With optB88-vdW, we obtain for rock-salt lithium chloride [Fm-3m] an elastic constant C33 of 61.5 GPa, an elastic constant C44 of 26.7 GPa and an elastic constant C66 of 26.7 GPa. Experimentally, LiCl (Fm-3m) has a C44 of 24.95 GPa (B1, single crystal, 298 K, adiabatic).
With LAK, we obtain for Magnéli phase tetratitanium heptaoxide a calculated band gap of 0.00 eV. Experimentally, Ti4O7 (phase not stated) has an optical gap of 0.25 eV (low-temperature phase, approximate, optical absorption onset).
With HSEsol, we obtain for monoclinic YCd4O(BO3)3 [Cm] a calculated band gap of 3.75 eV.
With PBE+D3, we obtain for InAlP2 [I-42d] a lattice constant a of 5.669 Å and a lattice constant c of 11.287 Å.
Calculations on orthorhombic Cs2CuNbSe4 [Fddd] with HSE06+D3 yield a lattice constant a of 5.747 Å, a lattice constant b of 14.174 Å and a lattice constant c of 24.649 Å. In experiments on Cs2CuNbSe4 (Fddd), a = 5.804, b = 14.486, c = 25.418 Å (293 K, X-ray diffraction, on the paper's own axes).
With revPBE, we obtain for 1T-zirconium(IV) selenide [P-3m1] (remark: it relaxed far from the starting structure) a lattice constant a of 3.828 Å and a lattice constant c of 9.027 Å. Measurements on it find a = 3.76, c = 6.15 Å (C6 (CdI2 type), 298 K, Zr-rich, Zr excess 0.05 to 0.08).
With SCAN, we obtain for rutile CrO2 [P42/mnm] a longitudinal speed of sound of 9.17 km/s, a transverse speed of sound of 4.94 km/s and a Debye temperature of 762 K.
Calculations on α-anhydrous beryllium sulfate with DFT-HSE06 yield a volume of 12.0 Å³ per atom. Experimentally, BeSO4 (I-4) has a volume of 11.59 Å³/atom (diffraction).